Relaxed structures from a DFT study of interstitial Ar in MoO3 (Pnma)

They can include metastable forms and reference structures, such as a clean host or a free molecule. Learned potentials proposed many of the starting structures, and made any amorphous part.

A periodic cell (ArMo32O96), relaxed in r2SCAN+rVV10 with forces of up to 0.44 eV/Å left:
129
Lattice="0 7.3568 -7.8071 0 -7.3568 -7.8071 -13.7642 0 0" pbc="T T T"
Mo -5.364 0.96 -13.959
O -3.708 0.944 -13.761
O -1.282 -0.972 -13.749
O -9.882 -0.91 -13.618
O -5.885 -0.871 -13.629
O -7.71 0.975 -13.642
O -12.573 0.971 -13.548
Mo -8.24 -0.87 -13.35
Mo -1.793 2.682 -12.066
Mo -1.584 -0.987 -12.031
O -3.225 -1.23 -11.901
O -5.573 -2.725 -11.792
O -1.577 0.864 -11.768
O -5.622 0.981 -11.789
O -3.432 2.962 -11.801
O -0.891 -2.788 -11.699
O -12.947 -0.869 -11.707
O -10.738 -2.666 -11.569
O -8.087 -0.869 -11.615
O -10.547 0.606 -11.556
O -13.586 2.501 -11.601
O -8.065 2.837 -11.626
O -11.451 2.907 -11.629
Mo -12.394 -2.739 -11.384
Mo -12.181 0.929 -11.436
Mo -5.364 -2.709 -10.065
Mo -5.377 0.968 -10.068
Mo -5.373 4.652 -10.061
O -3.714 -2.723 -9.864
O -1.283 -0.933 -9.869
O -3.72 0.924 -9.919
O -1.226 -4.61 -9.836
O -5.874 -4.545 -9.755
O -7.724 -2.708 -9.779
O -5.903 -0.866 -9.778
O -7.743 0.98 -9.757
O -5.909 2.816 -9.759
O -1.546 2.776 -9.823
O -12.664 4.504 -9.796
O -7.754 4.683 -9.757
O -3.726 4.674 -9.841
O -12.485 0.928 -9.72
O -9.905 -4.572 -9.627
O -12.584 -2.74 -9.646
O -9.906 2.799 -9.564
Mo -8.248 -4.535 -9.46
O -9.916 -0.915 -9.496
Mo -8.255 -0.869 -9.452
Mo -8.249 2.819 -9.438
Mo -1.525 -4.585 -8.127
Mo -1.486 -0.909 -8.139
Mo -1.548 2.764 -8.104
Mo -1.495 6.456 -8.109
O -3.189 -4.581 -8.042
O -3.139 -0.888 -7.956
O -3.153 6.48 -7.951
O -5.558 -6.392 -7.877
O -5.616 -2.702 -7.889
O -0.95 0.921 -7.853
O -5.553 0.977 -7.891
O -5.637 4.665 -7.887
O -0.969 -6.419 -7.785
O -12.913 -4.58 -7.788
O -0.962 -2.752 -7.816
O -12.874 -0.921 -7.791
O -3.188 2.749 -7.799
O -12.932 2.764 -7.844
O -10.756 4.61 -7.762
O -0.958 4.599 -7.833
O -12.897 6.45 -7.791
O -8.008 -4.535 -7.738
O -10.709 -2.756 -7.659
O -7.912 -0.864 -7.749
O -10.703 0.998 -7.655
O -8.003 2.838 -7.717
O -7.863 6.504 -7.673
O -10.72 -6.365 -7.641
Mo -12.372 -6.415 -7.49
Mo -12.362 -2.75 -7.504
Mo -12.36 0.947 -7.509
Mo -12.405 4.599 -7.509
Mo -5.362 -2.708 -6.169
Mo -5.33 0.979 -6.165
Mo -5.357 4.644 -6.17
O -3.701 4.62 -6.07
O -1.518 -4.576 -5.971
O -3.704 -2.691 -6.042
O -1.239 -0.919 -5.956
O -3.678 0.919 -5.968
O -5.889 -4.546 -5.857
O -5.879 -0.857 -5.862
O -9.806 -0.793 -5.871
O -7.658 1.013 -5.894
O -1.204 2.746 -5.931
O -5.862 2.813 -5.856
O -9.867 -4.523 -5.788
O -7.693 -2.693 -5.846
O -12.596 0.93 -5.79
O -12.559 4.585 -5.788
O -7.709 4.649 -5.831
O -12.567 -2.815 -5.737
O -9.906 2.803 -5.706
Mo -8.22 -4.535 -5.556
Mo -8.161 -0.818 -5.592
Mo -8.249 2.821 -5.548
Mo -1.43 -0.922 -4.229
Mo -1.433 2.755 -4.212
O -5.586 -2.679 -3.981
O -3.086 -0.948 -4.031
O -5.572 0.982 -3.991
O -3.093 2.797 -4.045
O -0.969 -2.819 -3.928
O -12.932 -0.988 -3.883
O -8.02 -0.797 -3.852
O -0.93 0.906 -3.901
O -12.851 2.746 -3.864
O -10.735 0.809 -3.768
O -8.019 2.793 -3.822
Mo -12.718 -3.176 -3.683
Ar -10.306 -2.167 -3.665
Mo -12.393 0.819 -3.578
Mo -5.339 0.979 -2.269
O -3.682 0.947 -2.113
O -5.887 -0.854 -1.958
O -1.259 -0.921 -2.021
O -7.653 0.998 -1.939
O -12.587 0.899 -1.84
Mo -8.162 -0.815 -1.571
O -9.82 -0.685 -1.595

A periodic cell (ArMo32O96, charge -2), relaxed in r2SCAN+rVV10 with forces of up to 0.39 eV/Å left:
129
Lattice="0 7.3568 -7.8071 0 -7.3568 -7.8071 -13.7642 0 0" pbc="T T T"
Mo -5.368 0.966 -13.95
O -1.285 -0.983 -13.734
O -3.711 0.944 -13.743
O -9.888 -0.914 -13.627
O -5.879 -0.865 -13.633
O -7.691 0.979 -13.621
O -12.559 0.938 -13.539
Mo -8.244 -0.866 -13.383
Mo -1.781 2.682 -12.06
Mo -1.565 -0.99 -12.015
O -3.209 -1.231 -11.871
O -5.557 -2.721 -11.786
O -1.57 0.861 -11.764
O -5.614 0.986 -11.783
O -3.421 2.966 -11.782
O -0.901 -2.801 -11.684
O -12.979 -0.887 -11.659
O -10.734 -2.669 -11.579
O -8.087 -0.863 -11.618
O -10.553 0.598 -11.583
O -13.588 2.504 -11.604
O -8.077 2.835 -11.633
O -11.445 2.903 -11.618
Mo -12.185 0.936 -11.483
Mo -12.39 -2.735 -11.414
Mo -5.367 -2.708 -10.055
Mo -5.379 0.972 -10.058
Mo -5.377 4.656 -10.053
O -1.29 -0.937 -9.853
O -3.72 0.928 -9.905
O -1.227 -4.623 -9.826
O -5.862 -4.545 -9.757
O -7.697 -2.708 -9.756
O -3.715 -2.724 -9.839
O -5.889 -0.863 -9.782
O -5.896 2.821 -9.761
O -1.547 2.769 -9.819
O -12.655 4.505 -9.813
O -3.729 4.677 -9.819
O -12.494 0.926 -9.721
O -7.72 0.987 -9.73
O -7.731 4.685 -9.747
O -9.916 -4.559 -9.635
O -12.566 -2.758 -9.63
O -9.914 2.812 -9.57
Mo -8.256 -4.531 -9.496
O -9.922 -0.919 -9.512
Mo -8.261 -0.866 -9.493
Mo -8.257 2.824 -9.472
Mo -1.52 -4.593 -8.116
Mo -1.481 -0.911 -8.123
Mo -1.542 2.76 -8.101
Mo -1.49 6.451 -8.101
O -3.187 -4.595 -8.029
O -5.551 -6.388 -7.872
O -5.612 -2.698 -7.882
O -3.137 -0.884 -7.936
O -5.541 0.982 -7.885
O -5.63 4.671 -7.88
O -3.15 6.481 -7.932
O -0.982 -6.428 -7.777
O -0.984 -2.758 -7.817
O -7.913 -0.86 -7.76
O -0.969 0.922 -7.847
O -3.184 2.749 -7.788
O -12.962 2.771 -7.826
O -10.753 4.612 -7.759
O -0.979 4.595 -7.829
O -12.929 6.435 -7.768
O -12.942 -4.6 -7.735
O -8.013 -4.535 -7.746
O -12.904 -0.915 -7.75
O -10.691 1.002 -7.681
O -8.011 2.849 -7.72
O -7.894 6.503 -7.688
O -10.705 -6.358 -7.643
Mo -12.348 -2.754 -7.57
O -10.691 -2.752 -7.639
Mo -12.351 0.944 -7.565
Mo -12.36 -6.414 -7.527
Mo -12.406 4.601 -7.534
Mo -5.364 -2.703 -6.16
Mo -5.329 0.984 -6.155
Mo -5.356 4.651 -6.159
O -3.698 4.63 -6.053
O -1.529 -4.581 -5.967
O -3.704 -2.69 -6.03
O -3.676 0.922 -5.95
O -5.877 -4.542 -5.859
O -5.867 -0.853 -5.864
O -1.254 -0.923 -5.949
O -9.809 -0.762 -5.902
O -7.631 1.021 -5.872
O -1.215 2.744 -5.921
O -5.842 2.819 -5.858
O -9.878 -4.524 -5.8
O -7.679 -2.689 -5.822
O -12.582 0.937 -5.809
O -12.564 4.577 -5.786
O -7.684 4.653 -5.802
O -12.589 -2.86 -5.735
O -9.916 2.812 -5.717
Mo -8.229 -4.532 -5.592
Mo -8.163 -0.808 -5.636
Mo -8.257 2.828 -5.585
Mo -1.425 -0.931 -4.222
Mo -1.431 2.747 -4.202
O -5.572 -2.674 -3.977
O -3.084 -0.951 -4.011
O -5.564 0.986 -3.985
O -3.093 2.79 -4.024
O -0.985 -2.819 -3.925
O -12.951 -0.985 -3.882
O -8.033 -0.787 -3.866
O -0.941 0.901 -3.898
O -10.725 0.814 -3.787
O -12.871 2.737 -3.834
O -8.03 2.798 -3.829
Mo -12.706 -3.169 -3.736
Ar -10.301 -2.162 -3.728
Mo -12.385 0.826 -3.618
Mo -5.342 0.98 -2.259
O -3.684 0.94 -2.098
O -5.883 -0.852 -1.96
O -1.265 -0.922 -2.013
O -7.64 1 -1.919
O -12.57 0.884 -1.849
Mo -8.181 -0.813 -1.613
O -9.841 -0.696 -1.629

A periodic cell (ArMo32O96, charge -1, atomic moments summing to 0.9 μB), relaxed in r2SCAN+rVV10 with forces of up to 0.46 eV/Å left:
129
Lattice="0 7.3568 -7.8071 0 -7.3568 -7.8071 -13.7642 0 0" pbc="T T T"
Mo -5.365 0.963 -13.955
O -3.71 0.944 -13.751
O -1.283 -0.977 -13.743
O -9.885 -0.91 -13.624
O -5.882 -0.868 -13.631
O -7.7 0.978 -13.631
O -12.566 0.952 -13.543
Mo -8.243 -0.867 -13.366
Mo -1.784 2.682 -12.064
Mo -1.573 -0.989 -12.024
O -3.216 -1.23 -11.887
O -5.567 -2.724 -11.79
O -1.573 0.862 -11.768
O -5.619 0.984 -11.787
O -3.424 2.965 -11.792
O -0.896 -2.795 -11.695
O -12.964 -0.879 -11.682
O -10.734 -2.671 -11.575
O -8.089 -0.866 -11.616
O -10.55 0.601 -11.57
O -13.585 2.502 -11.601
O -8.073 2.835 -11.627
O -11.447 2.908 -11.619
Mo -12.183 0.93 -11.46
Mo -12.392 -2.738 -11.398
Mo -5.367 -2.709 -10.06
Mo -5.379 0.97 -10.063
Mo -5.376 4.654 -10.057
O -3.716 -2.723 -9.851
O -1.287 -0.936 -9.863
O -3.722 0.926 -9.912
O -1.227 -4.616 -9.833
O -5.87 -4.545 -9.756
O -7.712 -2.708 -9.766
O -5.897 -0.865 -9.781
O -5.905 2.818 -9.761
O -1.547 2.774 -9.822
O -12.659 4.504 -9.802
O -7.745 4.684 -9.752
O -3.729 4.675 -9.83
O -12.489 0.925 -9.721
O -7.732 0.984 -9.742
O -9.911 -4.569 -9.629
O -12.576 -2.749 -9.641
O -9.912 2.806 -9.563
Mo -8.253 -4.533 -9.475
O -9.921 -0.915 -9.502
Mo -8.26 -0.867 -9.472
Mo -8.255 2.822 -9.452
Mo -1.52 -4.589 -8.123
Mo -1.48 -0.91 -8.132
Mo -1.543 2.762 -8.104
Mo -1.49 6.453 -8.106
O -3.186 -4.588 -8.035
O -5.554 -6.39 -7.876
O -5.615 -2.699 -7.885
O -3.135 -0.885 -7.944
O -0.958 0.922 -7.853
O -5.548 0.98 -7.888
O -5.636 4.668 -7.884
O -3.15 6.481 -7.941
O -0.975 -6.424 -7.784
O -12.93 -4.591 -7.759
O -0.971 -2.755 -7.818
O -12.891 -0.916 -7.768
O -7.912 -0.863 -7.755
O -3.184 2.748 -7.793
O -12.947 2.767 -7.834
O -10.752 4.61 -7.758
O -0.968 4.596 -7.833
O -12.913 6.442 -7.781
O -8.01 -4.534 -7.74
O -10.699 -2.758 -7.653
O -10.696 1.001 -7.667
O -8.007 2.843 -7.716
O -7.878 6.503 -7.681
O -10.711 -6.36 -7.639
Mo -12.366 -6.412 -7.506
Mo -12.355 -2.752 -7.535
Mo -12.355 0.946 -7.537
Mo -12.404 4.601 -7.522
Mo -5.363 -2.705 -6.164
Mo -5.329 0.982 -6.16
Mo -5.357 4.648 -6.165
O -3.7 4.623 -6.062
O -1.522 -4.579 -5.971
O -3.704 -2.69 -6.035
O -1.245 -0.921 -5.953
O -3.677 0.922 -5.958
O -5.883 -4.544 -5.858
O -5.874 -0.854 -5.862
O -9.806 -0.778 -5.892
O -7.645 1.018 -5.881
O -1.209 2.744 -5.928
O -5.854 2.816 -5.857
O -9.873 -4.522 -5.793
O -7.684 -2.69 -5.831
O -12.588 0.932 -5.8
O -12.563 4.581 -5.789
O -7.698 4.652 -5.816
O -12.574 -2.842 -5.737
O -9.912 2.808 -5.71
Mo -8.225 -4.533 -5.572
Mo -8.162 -0.812 -5.613
Mo -8.254 2.825 -5.564
Mo -1.425 -0.927 -4.226
Mo -1.43 2.75 -4.209
O -5.579 -2.677 -3.979
O -3.084 -0.95 -4.021
O -5.571 0.985 -3.988
O -3.092 2.793 -4.036
O -0.975 -2.819 -3.928
O -12.939 -0.987 -3.882
O -8.033 -0.789 -3.857
O -0.934 0.903 -3.902
O -12.86 2.741 -3.852
O -10.728 0.811 -3.778
O -8.025 2.796 -3.825
Mo -12.709 -3.172 -3.707
Ar -10.302 -2.164 -3.7
Mo -12.388 0.822 -3.598
Mo -5.342 0.979 -2.264
O -3.685 0.943 -2.106
O -5.887 -0.853 -1.96
O -1.261 -0.922 -2.018
O -7.647 0.999 -1.927
O -12.577 0.891 -1.847
Mo -8.176 -0.814 -1.591
O -9.834 -0.69 -1.608

A periodic cell (ArMo64O192), relaxed in r2SCAN+rVV10:
257
Lattice="0 0 -15.6142 13.7642 0 -7.8071 0 -14.7136 -7.8071" pbc="T T T"
Mo 12.303 -11.964 -27.636
O 10.646 -11.947 -27.47
O 8.102 -13.775 -27.407
O 12.801 -13.822 -27.341
O 12.84 -10.135 -27.327
Mo 8.337 -13.782 -25.684
Mo 8.328 -10.112 -25.682
O 9.995 -13.79 -25.535
O 12.52 -11.981 -25.464
O 9.984 -10.119 -25.515
O 5.964 -13.774 -25.38
O 7.795 -11.945 -25.373
O 12.517 -8.284 -25.447
Mo 12.287 -11.968 -23.739
Mo 12.268 -8.285 -23.726
O 10.561 -4.613 -23.67
Mo 12.226 -4.611 -23.743
O 10.629 -11.968 -23.589
O 10.609 -8.279 -23.588
O 8.152 -13.767 -23.507
O 8.072 -10.095 -23.515
O 8.118 -6.428 -23.502
O 12.81 -13.812 -23.427
O 12.815 -10.129 -23.442
O 12.789 -6.441 -23.401
O 12.79 -2.781 -23.425
O 3.065 -13.768 -23.292
O 5.647 -11.93 -23.346
Mo 1.41 -13.796 -23.121
Mo 8.382 -13.759 -21.784
Mo 8.342 -10.104 -21.796
Mo 8.327 -6.431 -21.775
Mo 8.339 -2.744 -21.78
O 9.999 -10.156 -21.699
O 9.997 -2.717 -21.655
O 10.039 -13.762 -21.614
O 12.517 -11.977 -21.562
O 12.444 -8.348 -21.555
O 9.984 -6.453 -21.594
O 12.206 -4.606 -21.587
O 12.499 -0.953 -21.565
O 6.062 -13.741 -21.51
O 7.828 -11.931 -21.476
O 5.965 -10.104 -21.464
O 7.806 -8.269 -21.466
O 5.974 -6.425 -21.468
O 7.818 -4.585 -21.466
O 1.183 -13.828 -21.4
O 1.185 -10.132 -21.391
O 3.795 -11.985 -21.311
O 3.779 -8.268 -21.339
Mo 5.453 -11.935 -21.162
Mo 5.435 -8.264 -21.165
Mo 11.927 -4.709 -19.874
Mo 12.305 -11.985 -19.835
Mo 12.135 -8.372 -19.838
Mo 12.297 -0.939 -19.839
O 10.649 -11.95 -19.659
O 10.492 -8.613 -19.716
O 8.158 -13.76 -19.603
O 8.134 -10.115 -19.602
O 12.152 -6.522 -19.571
O 8.092 -6.435 -19.6
O 10.289 -4.434 -19.605
O 8.122 -2.725 -19.596
O 10.64 -0.962 -19.65
O 12.841 -13.816 -19.519
O 0.886 -12.011 -19.499
O 12.844 -10.165 -19.509
O 0.897 -8.305 -19.507
O 12.759 -2.846 -19.542
O 3.01 -13.955 -19.377
O 5.688 -11.961 -19.438
O 3.072 -10.16 -19.375
O 5.651 -8.266 -19.438
O 3.073 -6.451 -19.371
O 5.664 -4.591 -19.433
Mo 1.351 -13.941 -19.202
Mo 1.414 -10.183 -19.208
Mo 1.417 -6.47 -19.196
Mo 8.374 -13.765 -17.877
Mo 8.336 -10.105 -17.873
Mo 8.324 -6.433 -17.875
Mo 8.329 -2.742 -17.869
O 10.03 -13.768 -17.705
O 9.987 -10.131 -17.664
O 12.447 -8.313 -17.675
O 9.98 -6.48 -17.711
O 12.514 -11.984 -17.643
O 7.821 -11.938 -17.556
O 5.969 -10.109 -17.575
O 7.789 -8.27 -17.57
O 5.971 -6.428 -17.569
O 7.81 -4.589 -17.565
O 12.18 -4.601 -17.621
O 5.984 -2.749 -17.578
O 9.977 -2.702 -17.649
O 7.795 -0.898 -17.57
O 12.473 -0.95 -17.648
O 1.158 -13.849 -17.468
O 6.065 -13.761 -17.548
O 1.191 -10.133 -17.479
O 1.196 -6.449 -17.468
O 1.201 -2.781 -17.458
O 3.802 -11.996 -17.442
O 3.777 -8.273 -17.409
O 3.79 -4.588 -17.401
O 3.789 -0.924 -17.364
Mo 5.457 -11.939 -17.258
Mo 5.436 -8.264 -17.262
Mo 5.45 -4.585 -17.262
Mo 5.453 -0.907 -17.269
Mo 12.292 -11.967 -15.92
Mo 12.268 -8.289 -15.941
Mo 12.186 -4.617 -15.902
Mo 12.27 -0.931 -15.923
O 8.147 -13.783 -15.688
O 10.636 -11.969 -15.745
O 8.098 -10.102 -15.691
O 10.617 -8.293 -15.739
O 8.123 -6.439 -15.693
O 8.121 -2.743 -15.683
O 10.615 -0.905 -15.734
O 12.831 -13.814 -15.614
O 0.871 -11.968 -15.609
O 12.816 -10.125 -15.622
O 0.874 -8.266 -15.582
O 12.788 -6.453 -15.65
O 0.842 -4.605 -15.601
O 10.548 -4.626 -15.587
O 12.788 -2.783 -15.625
O 0.882 -0.957 -15.585
O 5.768 -0.904 -15.56
O 5.661 -11.941 -15.53
O 3.061 -10.136 -15.475
O 5.683 -8.266 -15.542
O 3.048 -6.42 -15.458
O 5.712 -4.581 -15.543
O 3.05 -13.766 -15.445
O 3.047 -2.774 -15.447
Mo 1.393 -13.808 -15.314
Mo 1.404 -10.126 -15.313
Mo 1.394 -6.437 -15.286
Mo 1.392 -2.778 -15.299
Mo 8.351 -13.786 -13.961
Mo 8.331 -10.115 -13.968
Mo 8.335 -6.445 -13.966
Mo 8.355 -2.75 -13.962
O 10.007 -13.792 -13.78
O 9.989 -10.116 -13.803
O 12.519 -8.288 -13.75
O 9.988 -6.486 -13.771
O 10.01 -2.737 -13.782
O 12.527 -11.969 -13.747
O 7.805 -11.949 -13.662
O 5.98 -10.11 -13.661
O 7.787 -8.276 -13.655
O 5.996 -6.428 -13.656
O 7.824 -4.594 -13.659
O 12.533 -4.622 -13.727
O 7.847 -0.889 -13.666
O 12.522 -0.946 -13.744
O 3.919 -0.821 -13.673
O 1.165 -13.823 -13.585
O 5.975 -13.78 -13.649
O 1.17 -10.112 -13.59
O 3.803 -8.284 -13.586
O 3.854 -4.561 -13.598
O 6.034 -2.734 -13.649
O 3.78 -11.938 -13.51
O 1.194 -6.381 -13.541
O 1.176 -2.849 -13.536
Mo 5.437 -11.944 -13.352
Mo 5.452 -8.272 -13.356
Mo 5.501 -4.58 -13.363
Mo 5.564 -0.856 -13.397
Mo 12.31 -8.293 -12.024
Mo 12.303 -4.617 -12.008
Mo 12.306 -0.939 -12.019
O 8.104 -10.109 -11.794
O 10.654 -8.303 -11.847
O 8.093 -6.429 -11.792
O 10.643 -4.612 -11.85
O 8.119 -2.745 -11.789
O 10.649 -0.92 -11.848
O 0.909 -11.954 -11.7
O 0.782 -8.214 -11.711
O 12.838 -6.458 -11.705
O 12.838 -2.776 -11.706
O 0.789 -1.019 -11.691
O 5.707 -0.832 -11.656
O 3.082 -13.815 -11.582
O 5.662 -11.934 -11.627
O 3.013 -10.01 -11.588
O 5.626 -8.273 -11.625
O 0.132 -4.873 -11.588
O 5.652 -4.572 -11.624
O 2.264 -4.466 -11.622
O 3.192 -6.753 -11.548
Mo 1.009 -3.188 -11.482
Ar 3.435 -2.212 -11.491
Mo 1.425 -13.795 -11.411
Mo 1.357 -10.06 -11.406
Mo 1.56 -6.431 -11.424
Mo 8.331 -6.436 -10.07
Mo 8.353 -2.749 -10.066
O 9.988 -6.457 -9.924
O 10.01 -2.751 -9.914
O 5.97 -10.102 -9.761
O 7.799 -8.268 -9.767
O 7.813 -4.585 -9.763
O 12.527 -4.621 -9.843
O 1.068 -2.883 -9.787
O 5.974 -2.721 -9.755
O 7.845 -0.899 -9.77
O 12.528 -0.938 -9.841
O 1.2 -13.824 -9.682
O 1.168 -10.091 -9.676
O 1.26 -6.428 -9.709
O 5.975 -6.426 -9.748
O 3.772 -11.93 -9.637
O 3.817 -4.593 -9.561
Mo 5.428 -11.941 -9.458
O 3.786 -8.3 -9.532
Mo 5.445 -8.272 -9.437
Mo 5.474 -4.583 -9.435
Mo 5.554 -0.864 -9.38
O 3.896 -0.738 -9.411
Mo 12.281 -0.931 -8.12
O 10.623 -0.903 -7.975
O 8.101 -2.741 -7.892
O 0.88 -11.961 -7.813
O 0.875 -8.275 -7.814
O 0.815 -4.618 -7.832
O 3 -2.78 -7.759
O 0.856 -0.953 -7.821
O 3.066 -10.128 -7.658
O 5.705 -8.264 -7.714
O 3.052 -6.405 -7.65
O 5.713 -4.573 -7.711
O 5.841 -0.901 -7.672
Mo 1.409 -10.117 -7.502
Mo 1.393 -6.436 -7.5
Mo 1.352 -2.785 -7.501
O 1.176 -6.441 -5.774
O 1.211 -2.795 -5.775
O 5.991 -2.747 -5.835
O 3.808 -0.939 -5.768
O 7.815 -0.905 -5.835
O 3.791 -4.571 -5.72
Mo 5.447 -4.584 -5.546
Mo 5.458 -0.909 -5.542
O 0.897 -4.613 -3.886
O 0.898 -0.941 -3.899
O 5.636 -0.904 -3.81
O 3.078 -2.76 -3.743
Mo 1.422 -2.776 -3.575
